Computed values

Compound, Space group, Case, Method, Remark, Calculated E_gap [eV], experiment
orthorhombic Hf₃GeO₈, Pca2₁, -, HSE06, -, 6.12, -
rhombohedral Sm₂(O₂)₃, R3̄c, -, HSE06, 4f levels left out, 5.59, -
cubic IrZn, Pm3̄m, -, r²SCAN, -, 0.00, -
trigonal K₄Cu₄Sn₅Sb₇, P3m1, NSP calculation, r²SCAN, -, 0.00, -
tetragonal RbTlSe₂, I4̄2d, -, HSE06, -, 1.21, -
TiMnP, P-62m, -, PBE, -, 0.00, -
hexagonal Tl₂SiCl₆, P6₃mc, -, DD-RSH-CAM with spin-orbit coupling, -, 5.09, -
tetragonal FeB, I4₁/amd, -, r²SCAN, -, 0.00, "FeB (Pnma): band gap 0 eV (a metal, no gap)"
trigonal CsV(SO₄)₂, P3̄, -, r²SCAN, -, 0.91, -
monoclinic PbV₂O₆, C2/m, -, HSE06, -, 3.36, PbV2O6 (Pnma): band gap 2.6 eV
CsHgPb, I-4, -, HSE06, -, 0.38, -
tetragonal Ag₂BeF₄, P4̄2m, -, HSE06, -, 3.36, -